First-principles data

crystal; symmetry; system; method; remark; result; experiment
Al6P5As; C222; -; DFT-LDA; doubtful: it includes the strain energy of another functional's geometry; formation energy -0.6 eV per atom; -
tetragonal hafnium oxide; -; -1% isotropic strain within the (001) plane; DFT (PBEsol); -; mean in-plane stress, positive in tension -6.379 GPa; -
TaNI; -; two-dimensional structure; DFT-LDA; -; work function 3.8 eV; -
hexagonal potassium antimonide; -; -; revPBE; without LO-TO splitting; highest zone-center phonon frequency 131 cm⁻¹; -
B2AlAsSb2; P3m1; -; DFT-LDA; -; formation energy 0.1 eV per atom; -
manganese(II) bromide; C2/m; +0.8% isotropic strain within the (001) plane; r²SCAN+rVV10; -; net magnetic moment 0.0 μB per atom; -
boron nitride; Fmm2; (010) biaxial strain, ε∥ = -3.6%, ε⊥ = 0; optB88-vdW; -; lowest optical phonon at the zone centre (negative if imaginary) 680.7 cm⁻¹; -
HfNb2CN2; P3m1; -; r2SCAN meta-GGA; -; volume 11 Å³ per atom; -
zinc-blende InP; F-43m; -; r²SCAN+rVV10; -; bulk modulus 69 GPa; bulk modulus 71 GPa (from measured elastic constants)
GeSi2; Cm; -2% uniaxial strain along [100]; GFN1-xTB (tight binding); -; "energy relative to the unstrained cell 2.928 meV/atom; uniaxial stress, positive in tension -2.070 GPa"; -
WVN2; P4/mmm; at a pressure of 2.5 GPa; revPBE; -; calculated band gap 0.0 eV; -
ZrSn3S3Se5; P3m1; -; rev-vdW-DF2; -; hole mass (harmonic mean over directions) 0.685 m_e; -